crystal, space group, functional, K_0 [GPa], lab value
KNaLiSb, "R3m, No. 160", GGA-PBEsol, 14, -
Mn2AlPd9, "P-3m1, No. 164", GGA-PBEsol, 186, -
Nb9Fe2Ru, "C2/m, No. 12", r²SCAN, 203, -
Ba2AuCu, "R3m, No. 160", GGA-PBEsol, 20, -
rock-salt LiCl, -, PET-OMAD-S (machine-learned potential), 34, "bulk modulus 28.73 GPa (rock salt, 300 K, adiabatic, ultrasonic pulse)"
Y6Cd2AlIn3, "I4mm, No. 107", PET-MAD-S 1.6 (machine-learned potential), 58, -
ScZn3GaS6, R3m, MACE-MPA-0 (machine-learned potential), 62, -
Hf3ZrPd6Ag2, I4mm, SevenNet-0 (machine-learned potential), 148, -
CaCu2Sn2, "C2/m, No. 12", MACE-MPA-0 (machine-learned potential), 58, -
Mg2TaN3, "C2/c, No. 15", GGA-PBEsol, 154, -
Nb2CuGe, "P4/mmm, No. 123", GGA-PBEsol, 182, -
zinc-blende AlAs, F-43m, LDA, 76, bulk modulus 74 GPa (X-ray diffraction in a diamond anvil cell)
c-TiS2, -, r²SCAN, 54, TiS2 (P-3m1): bulk modulus 45.9 GPa (by x-ray diffraction under pressure)
InAlBAs3, "Pmn21, No. 31", GGA-PBEsol, 76, -
TlGa4AlP6, "P3m1, No. 156", HSE, 82, -
RbAg3TeSe, "P3m1, No. 156", MACE-MPA-0 (machine-learned potential), 12, -